{"compound": "TiTaAl₄", "space_group": "Amm2, No. 38", "system": "Zn-on-Al substitution (Zn_Al) (site 2 of 4), on 1 of 24 sublattice sites", "method": "DFT (PBEsol)", "substitution energy [eV]": 0.07}
{"compound": "clinopyroxene MgGeO₃", "system": "(001) face, 5.1 Å thick film", "method": "DFT-LDA", "remark": "doubtful: it includes the strain energy of another functional's geometry", "surface energy [J/m²]": 1.40}
{"compound": "SnGeS₄", "space_group": "P2/m, No. 10", "method": "PBE+D3(BJ)", "energy of formation [eV per atom]": -0.42}
{"compound": "LaRu₂Si₂", "space_group": "I4/mmm, No. 139", "system": "neutral La-site vacancy (V_La), supercell size: 25 atoms", "method": "DFT (PBEsol)", "density of states within about 0.4 eV of the Fermi level [states/eV per atom]": 0.511}
{"compound": "wurtzite BP", "space_group": "P63mc", "system": "neutral P-on-B antisite, 36-atom cell", "method": "GFN1-xTB (tight binding)", "remark": "doubtful", "theoretical widest gap near the Fermi level [eV]": 0.808, "lab value": "undoped BP (phase not stated): band gap 2.1 eV (indirect, approximate)"}
{"compound": "ZrTe₂", "space_group": "P3̄m1, No. 164", "system": "neutral Zr-site vacancy (V_Zr), supercell of 27 atoms, under zirconium-rich conditions", "method": "PET-MAD-S 1.6 (machine-learned potential)", "remark": "doubtful: it includes the strain energy of another functional's geometry", "defect formation energy [eV]": 4.46}
{"compound": "HfZrAl₂N₄", "space_group": "P2/m, No. 10", "method": "PET-OMat-S (machine-learned potential)", "energy of mixing from ZrAlN2 and HfAlN2 in the P-3m1 structure [meV/atom]": -1.866}
{"compound": "CoPt₂NiSi₂", "space_group": "R3m, No. 160", "system": "(112̄0) face, 7.7 Å thick film", "method": "DFT (PBEsol)", "work function [eV]": 5.05}
{"compound": "zinc-blende GaN", "space_group": "F-43m", "method": "HSE06@PBE", "theoretical smallest direct gap [eV]": 3.025, "lab value": "band gap 3.3 eV (cubic)"}
{"compound": "CuAlSnO₄", "space_group": "Imma, No. 74", "system": "neutral Cu interstitial (Cuᵢ), supercell size: 28 atoms", "method": "DFT (PBEsol)", "remark": "doubtful", "density of states within about 0.4 eV of the Fermi level [states/eV per atom]": 0.218, "spin polarisation near the Fermi level [%]": -44.38}
{"compound": "KMo₂AgC₂", "space_group": "P6̄m2, No. 187", "system": "neutral C-site vacancy (V_C), supercell size: 24 atoms, reference: pure elements", "method": "DFT-LDA", "remark": "doubtful: it includes the strain energy of another functional's geometry", "defect formation energy [eV]": 1.02}
{"compound": "monoclinic BaBiO3", "space_group": "C2/m", "system": "N substituting for O (3-fold site), 16.7% N", "method": "optB88-vdW", "density of states within about 0.4 eV of the Fermi level [states/eV per atom]": 0.160}
{"compound": "CdSn2Te3", "space_group": "P-3m1", "system": "neutral Te-on-Cd antisite, 24-atom cell, from the pure elements", "method": "PET-OMAD-S (machine-learned potential)", "defect formation energy [eV]": 0.96}
{"compound": "SnGe₂N₄", "space_group": "Cc, No. 9", "system": "Fe-on-Ge substitution (Fe_Ge) (site 2 of 2), 25% Fe doping", "method": "WC", "net spin moment of the cell [μB]": 4, "largest spin moment on one atom [μB]": 3.233}
{"compound": "In₂GaSb₃", "space_group": "I4̄m2, No. 119", "system": "(100) face, 9.2 Å thick film", "method": "DFT (PBE)", "theoretical band gap [eV]": 0.49}
{"compound": "SnSSe", "space_group": "P3m1", "system": "sheet, 1 layer", "method": "PBE+D3(BJ)", "energy of formation [eV per atom]": -0.37}
{"compound": "IrCoSi₂", "space_group": "P2₁, No. 4", "system": "(001) face, 13.7 Å thick film", "method": "DFT (PBEsol)", "mean distance to the nearest neighbour [Å]": 2.345, "distance between the film's outermost nuclei [Å]": 12.07, "shortest distance between two atoms [Å]": 2.284}
{"compound": "PtNi₆", "space_group": "C2/m, No. 12", "system": "(100) face, 5.0 Å thick film", "method": "DFT (PBE)", "work function [eV]": 4.16}
{"compound": "Hf₂ZrTiO₈", "space_group": "Pmm2, No. 25", "system": "F-on-O substitution (F_O) (site 2 of 6), on 1 of 16 sublattice sites", "method": "DFT (PBE)", "lattice constant a [Å]": 3.980, "lattice constant b [Å]": 6.446, "lattice constant c [Å]": 9.502, "mean distance from the doped site to its 2 nearest neighbours [Å]": 2.051, "change in volume per atom [%]": 1.243}
{"compound": "HfTaSSe₃", "space_group": "Cm, No. 8", "system": "Sb-on-S substitution (Sb_S), 25% Sb doping", "method": "PBE+D3(BJ)", "lattice constant a [Å]": 13.62, "lattice constant b [Å]": 3.548, "lattice constant c [Å]": 6.128, "mean distance from the doped site to its 3 nearest neighbours [Å]": 2.858, "change in volume per atom [%]": 1.164}
{"compound": "Y2Cl3", "space_group": "C2/m", "system": "(010) surface, 7.7 Å film", "method": "DFT (PBE)", "mean distance to the nearest neighbour [Å]": 2.676, "distance between the film's outermost nuclei [Å]": 6.309, "shortest distance between two atoms [Å]": 2.579}
{"compound": "SnO₂", "space_group": "P3₂21, No. 154", "method": "WC", "theoretical band gap [eV]": 1.82, "lab value": "SnO2 (P42/mnm): band gap 3.5 eV (n-type electrode)"}
{"compound": "WSiGe", "space_group": "P3₂12, No. 153", "system": "(0001) face, 11.1 Å thick film", "method": "r2SCAN meta-GGA", "surface energy [J/m²]": 1.58}
{"compound": "NiCu₂", "space_group": "C2/m, No. 12", "method": "MACE-MPA-0 (machine-learned potential)", "volume [Å³ per atom]": 11.6}
{"compound": "TiPtSSe3", "space_group": "C2/m", "method": "rev-vdW-DF2", "density [g/cm³]": 6.650, "mean distance to the nearest neighbour [Å]": 2.435, "lattice constant a [Å]": 24.66, "lattice constant b [Å]": 3.588, "lattice constant c [Å]": 5.953, "β of the conventional cell [°]": 103.9}
{"compound": "In₂SeS", "space_group": "R3m, No. 160", "method": "SevenNet-0+D3(BJ) (machine-learned potential)", "energy of formation [eV per atom]": -0.54}
{"compound": "CeRhAs", "space_group": "Pnma", "method": "DFT-LDA", "lattice constant a [Å]": 7.235, "lattice constant b [Å]": 4.316, "lattice constant c [Å]": 7.237, "density [g/cm³]": 9.345, "mean distance to the nearest neighbour [Å]": 2.575, "shortest distance between two atoms [Å]": 2.470, "lab value": "a = 7.535, b = 4.308, c = 7.365 Å (on the paper's own axes)"}
{"compound": "Cs₂LiGaHF₅", "space_group": "Cm, No. 8", "method": "DFT (PBEsol)", "density [g/cm³]": 4.349, "mean distance to the nearest neighbour [Å]": 2.098, "lattice constant a [Å]": 10.60, "lattice constant b [Å]": 6.241, "lattice constant c [Å]": 5.061, "β of the conventional cell [°]": 90.38}
{"compound": "Sn₃PbS₄", "space_group": "Pm3̄m, No. 221", "method": "DFT-LDA", "energy of formation [eV per atom]": -0.50}
{"compound": "Al2PSb", "space_group": "P3m1", "system": "(11-20) surface, 14.3 Å film", "method": "PET-OMat-S (machine-learned potential)", "surface energy [J/m²]": 0.42}
{"compound": "SrCaH₄", "space_group": "Pmc2₁, No. 26", "system": "(010) face, 20.8 Å thick film", "method": "SCAN", "ionization potential [eV]": 4.08}
{"compound": "MnP-type NiSi", "space_group": "Pnma", "system": "(100) surface, 7.8 Å film", "method": "DFT (PBEsol)", "remark": "doubtful: it includes the strain energy of another functional's geometry", "surface energy [J/m²]": 2.43}